Calculated properties

formula	symmetry	case	method	remark	result	expt.
Ag1 Mg1 Sc4	P4/mmm	-	r2SCAN+SOC	-	E_f -0.08 eV atom⁻¹	-
Mo2VRh	P4/mmm	on the lattice of Ta2VRh	DFT (PBEsol)	-	in-plane ρλ product 7.948 10⁻¹⁶ Ω m²; c-axis resistivity–mean free path product 9.009 10⁻¹⁶ Ω m²	-
hexagonal Mn3Ge	-	-	PET-OMat-S (machine-learned potential)	-	V/N 11.8 Å³ per atom	-
Hf1 N3 Y2	P-3m1	-	AM05	-	V/N 13.1 Å³ per atom	-
Hf3 Mg1 N4	Pm-3m	-	DFT (PBEsol)	-	E_f -1.77 eV atom⁻¹	-
YSH	P-6m2	-1.6% biaxial strain in the (11-20) plane	DFT (r2SCAN)	-	lattice constant a 3.706 Å; c lattice constant 3.687 Å; volumetric mass density 4.565 g/cm³; ⟨d_NN⟩ 2.360 Å; min. S–1NN distance 2.808 Å; longest S–neighbour distance in the first coordination sphere 2.847 Å	-
C2 N2 V1 Zr3	P-6m2	-	DFT (PBEsol)	-	E_f -1.22 eV atom⁻¹	-
C1 Mo2 Si1	Pmn21	-	DFT (PBEsol)	-	bulk modulus K 235 GPa	-
AlB2N3	P3m1	+0.5% uniaxial strain along [11-20]	PET-OMAD-S (machine-learned potential)	-	V/N 7.4 Å³ per atom	-
Ge2 Pt1 Si1 Sr1	I4mm	-	SevenNet-0 (machine-learned potential)	-	bulk modulus K 88 GPa	-
Ni1 V2	P-3m1	-	hybrid DFT (HSE06)	-	calculated band-gap energy 0.00 eV	-
Zr3SSe5	P3m1	-	HSE06+D3(BJ)	-	V/N 23.3 Å³ per atom	-
MgCd2Se3	Cmc21	-2% biaxial strain in the (001) plane	hybrid DFT (HSE06)	-	calculated minimum direct band gap 2.196 eV; strain energy E_s 6.019 meV/atom; mean in-plane stress σ_∥ (positive = tensile) -1.741 GPa	-
Li2 Mn1 Se4 Sn1	I-4	biaxially strained by +3% in the (001) plane, cell otherwise fixed	RS-DDH	-	net spin moment 0.00 μ_B/atom	-
C1 Se1 Ti1 Zr1	R3m	-	DFT (PBEsol)	-	Θ_D (elastic) 587.1 K	-
F1 H4 Li5	R-3m	-	AM05	doubtful: it includes the strain energy of another functional's geometry	E_f -0.88 eV atom⁻¹	-
Cd1 I6 Sn2	C2/m	uniaxially strained by -0.5% along [100]	r2SCAN+SOC	-	calculated minimum direct band gap 2.052 eV	-
ordered Sr2NBr0.5I0.5	R-3m	-	DFT (r2SCAN)	-	ε(0) 13.9	-
ordered Cd0.6Zn0.4Te	R3m	-	Stillinger-Weber (force field)	without LO-TO splitting	highest-frequency Γ mode without LO–TO splitting 266 1/cm	-
Al1 O4 Ta1	F-43m	using the AlVO4 cell parameters	G0W0+BSE	-	binding energy E_b of the lowest-energy direct exciton 1.623 eV; energy of the first bright exciton 6.610 eV; refractive index n at 589 nm with electron-hole interaction 1.555	-
Al3 Sb1 Se2	Immm	P = 0.5 GPa	DFT (r2SCAN)	-	lattice constant a 3.914 Å; b 5.511 Å; c lattice constant 11.73 Å; volumetric mass density 4.734 g/cm³; ⟨d_NN⟩ 2.706 Å; average Al-site bond length (6 nearest neighbors) 2.763 Å	-
Au2 In1 Pd1 Sb1	P3m1	-	MS-PBEl	-	V/N 20.7 Å³ per atom	-
GdCuO2	P63/mmc	-	DFT (r2SCAN)	-	average electron effective mass 0.69 mₑ	-
Cu2ZnGeS2Se2	Fmm2	-	r2SCAN+SOC	-	calculated band-gap energy 0.39 eV	Cu2ZnGeS2Se2 (alloy, I-4): band gap = 1.69 eV (film, external quantum efficiency edge)
ordered Cd0.2Hg0.8Te	I-4m2	-	DFT (PBEsol)	-	E_f -0.19 eV atom⁻¹	-
ordered In0.5Al0.5Sb	P-4m2	biaxially strained by +1.6% in the (001) plane, cell otherwise fixed	LDA (VWN)	doubtful: the gap is so narrow that the bands may be crossed or inverted	calculated minimum direct band gap 0.080 eV	-
As2 S1 Se2	Immm	-	DFT (PBEsol)	-	V/N 21.4 Å³ per atom	-
Bi2 Te3	R3m	-	optB88-vdW	-	E_f -0.23 eV atom⁻¹	Bi2 Te3 (rhombohedral, R-3m): formation enthalpy = -18.7 kcal/mol (298 K)
hexagonal ZrO	P-62m	-	DFT (PBEsol)	-	V/N 12.6 Å³ per atom	ZrO (Fm-3m): volume = 12.33 Å³/atom (diffraction)
InGaAlBP4	I-4	-	DFT (r2SCAN)	-	lowest ω_opt(Γ) (< 0 if imaginary) 120.0 1/cm; mean high-frequency relative permittivity 9.495; long-wavelength refractive index n_∞ averaged over polarisation directions 3.081	-
ordered In0.5Sc0.25Ga0.25N	R3m	using the Y2ScGaN4 cell parameters	DFT (PBEsol)	-	⟨d_NN⟩ 2.289 Å; average In-site bond length (6 nearest neighbors) 2.356 Å	-
D019 Fe3Ga	P63/mmc	-1.6% biaxial strain in the (10-10) plane	PET-OMat-S (machine-learned potential)	-	strain energy E_s 4.370 meV/atom; mean in-plane stress σ_∥ (positive = tensile) -3.769 GPa	-